HSE06 run on AgSbO3 (space group R-3c) finished: V/N = 11.8 Å3/atom; vs lab value: AgSbO3 (Fd-3m): volume = 13.44 Å³/atom (298 K, diffraction)